Computed values

With r²SCAN, we obtain for orthorhombic ScCuAl (space group Cmcm, #63) a cell volume per atom of 16.2 Å³ per atom.

With GGA-PBEsol, we obtain for cubic Sc4Ir7Si6 (space group Im-3m, #229) (compare: elements) a V_0 (PBEsol) of 14.96 Å³ per atom and a PBEsol formation energy of -1.097 eV per atom.

With r2SCAN+U, we obtain for triclinic V2F5 (space group P-1, #2) a magnetic moment of 0.71 μB per atom.

Calculations on tetragonal Li2CoSnO4 (space group I-4m2, #119) with r2SCAN+U yield a calculated E_g of 2.12 eV.

Calculations on monoclinic BiAs3Te6 (space group Cm, #8) with r2SCAN+rVV10 yield a magnetic moment of 0.00 μB per atom.

Calculations on tetragonal Ti5W4Os3Cu6 (space group P4mm, #99) with GGA-PBE yield a formation energy ΔE_cp relative to the most competing phases of 30 meV per atom, an energy of cohesion of 6.17 eV per atom and a total density of states (TDOS) at E_F of 0.38 per eV per atom.

Calculations on monoclinic Rh3In11 (space group Pm, #6) with r²SCAN yield a density of 7.78 g/cm3, an energy of cohesion of 3.35 eV per atom and a total density of states (TDOS) at E_F of 0.32 per eV per atom.

With r2SCAN+rVV10, we obtain for monoclinic CsTl4Sr2I9 (space group Cm, #8) a ΔH_f of -1.30 eV per atom.

With HSE, we obtain for orthorhombic TlPO4 (space group Cmcm, #63) a calculated minimum vertical gap between the valence and conduction bands of 3.07 eV, a density of 6.26 g/cm3 and a formation energy ΔE_cp relative to the most competing phases of -61 meV per atom.

With r2SCAN+D4, we obtain for monoclinic Y7Te8I5 (space group Cm, #8) a ΔH_f of -1.66 eV per atom.

With r²SCAN, we obtain for rhombohedral Th2Ni7 (space group R-3m, #166) (remark: the magnetic order is undecided) a maximum local magnetic moment of 0.28 μB, a J_s of 0.06 T, a modulus of the electron spin polarization P(E_F) of 42 % and an energy of the lowest non-ferromagnetic order relative to the ferromagnetic state of 0.0 meV per magnetic atom.

Calculations on NiMnSe2 (space group R-3m) with r²SCAN yield a ΔH_f of -0.59 eV per atom.

With HSE, we obtain for Rb3ZnP2H (space group Cm) a calculated E_g of 1.89 eV.

As measured, FeAsO4 (P21/c) has a volume of 12.36 Å³/atom (diffraction). With r2SCAN+U, we obtain for tetragonal FeAsO4 (space group I41md, #109) a cell volume per atom of 9.9 Å³ per atom.

Calculations on monoclinic Rb2HfOF4 (space group C2/m, #12) with r2SCAN+rVV10 yield a ΔH_f of -3.59 eV per atom.

With HSE, we obtain for monoclinic N2O3 (space group P21/m, #11) a calculated minimum vertical gap between the valence and conduction bands of 2.26 eV.